| formula | space group | system | method | result | lab value |
|---|---|---|---|---|---|
| ordered InTe₀.₅Se₀.₅ | R3m | - | r²SCAN+D3(BJ) | volume per atom 32.7 Å3/atom | - |
| ordered Mg₀.₅Zn₀.₅SnO₂ | P4/nmm | - | r²SCAN+D3(BJ) | calculated smallest valence-to-conduction band gap at the same k-point 1.791 eV | - |
| lutetium oxysulphide | P3̄m1 | - | DFT-PBEsol | calculated VBM–CBM gap 2.92 eV | optical gap = 4.48 eV (at an unstated temperature, by diffuse reflectance, on a powder) |
| ThGa | Cmcm | - | DFT-PBEsol | volume per atom 24.7 Å3/atom | ThGa (Pnma): volume = 25.58 Å³/atom (diffraction) |
| VNbSe4 | P-6m2 | -0.8% biaxial strain in the (0001) plane | PBE+D3(BJ) | electronic density of states near the Fermi level (within about 0.2 eV) 0.584 states/eV per atom; spin polarization around the Fermi energy -16.53 %; maximum local spin moment 0.877 μ_B; total energy per atom referenced to zero strain 1.769 meV/atom; mean in-plane stress σ_∥ (positive = tensile) -1.535 GPa | - |
| Na₂CdSnSe₄ | C2/m | -2.25% biaxial strain in the (010) plane | DFT-HSE06 | calculated VBM–CBM gap 1.02 eV | - |
| AgCu₄NiSn₂ | Amm2 | +1% biaxial strain in the (100) plane | MACE-MPA-0 (machine-learned potential) | volume per atom 15.2 Å3/atom | - |
| PdSeS | Pca2₁ | -3% uniaxial strain along [010] | rev-vdW-DF2 | total energy per atom referenced to zero strain 0.835 meV/atom; uniaxial normal stress (compression negative) -0.387 GPa | - |
| CdZnSe2 | P-3m1 | on the lattice of CdZnTe2 | rev-vdW-DF2 | average nearest-neighbour interatomic distance 2.618 angstrom; mean distance between the selenium site and the 4 closest atoms 2.669 angstrom | - |
| Ga2SeS | P3m1 | - | MACE-MPA-0+D3(BJ) (machine-learned potential) | volume per atom 23.4 Å3/atom | - |
| CSi₃ | R3m | -2.4% biaxial strain in the (0001) plane | GFN1-xTB (tight binding) | electronic density of states near the Fermi level (within about 0.2 eV) 0.172 states/eV per atom; Fermi-surface average of v_F 4.001 10⁵ m/s; total energy per atom referenced to zero strain 12.36 meV/atom; mean in-plane stress σ_∥ (positive = tensile) -4.966 GPa | - |
| Sc₂YAlO₆ | P6̄m2 | - | DFT-PBEsol | calculated VBM–CBM gap 3.46 eV | - |
| dicesium selenide | P6₃/mmc | - | DFT-PBE | calculated VBM–CBM gap 1.84 eV | - |
| MgZn2-type W₂Ni₃Si | - | -1.5% uniaxial strain along [0001] | SevenNet-l3i5 (machine-learned potential) | total energy per atom referenced to zero strain 2.563 meV/atom; uniaxial normal stress (compression negative) -4.498 GPa | - |
| ordered Ba₀.₅Sr₀.₅HfO₃ | P4/mmm | +0.8% biaxial strain in the (001) plane | DFT-PBE | relative change in the (001) interplanar spacing -0.370 % | - |
| Zr₂HfCN₂ | P3m1 | - | SevenNet-l3i5 (machine-learned potential) | volume per atom 12.4 Å3/atom | - |